ZrP2O7 [R-3] by HSE06 -> computed band gap 6.58 eV
cubic lithium vanadium sulfide Li3VS4 [P-43m, cubic] by HSE06 -> computed band gap 3.00 eV
orthorhombic Rb2SeTe2Zr [Cmc21, orthorhombic] by a switching path (energies and Berry phases in r2SCAN) -> ideal switching field 7.3 MV/cm
triclinic calcium mercury zinc fluoride Ca4Hg3Zn4F18 [P-1, triclinic], gap: HSE06 by the Bethe-Salpeter equation (on r2SCAN's bands, from HSE06's gap) -> photon energy of the first bright exciton (counted from HSE06's gap) 2.44 eV
rhombohedral thallium calcium selenide Tl2CaSe2 [R-3m, rhombohedral] by r2SCAN+rVV10 -> volume 29.6 Å³ per atom
orthorhombic carbon nitride [Cmcm, orthorhombic] by r2SCAN+rVV10 -> net moment 0.00 μB per atom
monoclinic thallium(I) selenite [C2, monoclinic] by r2SCAN+rVV10 -> energy of formation -0.92 eV per atom
tetragonal LiAu8 intermetallic [I4/mmm, tetragonal] by r2SCAN -> volume 17.0 Å³ per atom
rhombohedral As2HNa5 [R3m, rhombohedral] by r2SCAN -> density 2.48 g/cm³, energy above competing phases 26 meV/atom, cohesive energy 2.15 eV/atom
monoclinic calcium platinum silicide CaPt3Si2 [C2/m, monoclinic] by r2SCAN -> net moment 0.00 μB per atom
orthorhombic lithium barium yttrium telluride LiBaYTe3 [Cmcm, orthorhombic] by r2SCAN -> volume 32.6 Å³ per atom
tetragonal cadmium orthosilicate [I-42m, tetragonal] by HSE06 -> computed least direct gap 4.07 eV
monoclinic CaNaO10SiTi2V [P21, monoclinic] by r2SCAN -> computed least direct gap 3.30 eV
tetragonal Y2CoGa8 intermetallic [P4/mmm, tetragonal] by r2SCAN -> spin polarisation of the current, negative for the minority spin 0.0 %, lowest plasma frequency of any direction 3.30 eV, highest plasma frequency of any direction 5.72 eV, resistivity times mean free path 14.8 10⁻¹⁶ Ω m², product of resistivity and mean free path along the best axis 11.8 10⁻¹⁶ Ω m², resistivity times mean free path, along the worst axis 30.2 10⁻¹⁶ Ω m²
tetragonal sodium platinum hydride Na2PtH3 [P42/mmc, tetragonal] by anisotropic Eliashberg theory in PBEsol -> superconducting temperature by anisotropic Eliashberg theory 0.4 K
InS [I4/mmm], start: HSE06 by GW (G₀W₀@HSE06) -> computed band gap 0.80 eV [measured: InS (Pnnm): band gap 1.9 eV (single crystal, 300 K, optical measurements)]
cubic silver antimony sulfide [Fd-3m, cubic] by r2SCAN+rVV10 -> net moment 0.00 μB per atom
rhombohedral lithium uranium chloride LiUCl6 [R-3, rhombohedral] by LDA -> depth of absorption at 30.4 nm by TDDFT 73.8 nm, depth of absorption at 58.4 nm by TDDFT 10.0 nm, reflectance at 30.4 nm by TDDFT 0.41 %, reflectance at 58.4 nm by TDDFT 9.2 %, depth of absorption at 30.4 nm over that at 58.4 nm 7.4
orthorhombic copper nickel oxide CuNi3O4 [Cmmm, orthorhombic] by PBEsol, harmonic -> lowest optical phonon at Γ (negative if imaginary) by PBEsol 134 cm⁻¹, highest phonon at Γ without the LO shift by PBEsol 475 cm⁻¹, lowest phonon among the waves that double the cell (negative if imaginary) by PBEsol 78 cm⁻¹, most imaginary phonon (negative, or 0 if there is none) by PBEsol 0 cm⁻¹, top of the phonon spectrum by PBEsol 475 cm⁻¹, mean phonon frequency by PBEsol 269 cm⁻¹
trigonal CdO6Sb2 [P-31m, trigonal] by the Bethe-Salpeter equation (on r2SCAN's bands) -> binding energy of the lowest singlet exciton by the Bethe-Salpeter equation 0.273 eV, height of the first bright exciton above the lowest singlet 0.000 meV
triclinic iron tetranitride [P-1, triclinic] by r2SCAN -> share of sunlight that a flat surface absorbs 60 %, transmittance of daylight through a film 200 nm thick 0.0 %, reflectance at 633 nm 39 %, plasmonic quality −ε1/ε2 at 633 nm 0.00, contrast of the reflectance between polarisations at 633 nm 18 points
NaCN [Imm2] by r2SCAN+rVV10 -> energy of formation -0.30 eV per atom [measured: NaCN (Fm-3m): formation enthalpy -87.5 kJ/mol (298 K)]
monoclinic Cl2SeZn2 [C2, monoclinic] by G0W0 with spin-orbit coupling -> computed band gap 4.19 eV
half-Heusler PtSbSc by r2SCAN -> electronic permittivity by r2SCAN 14.81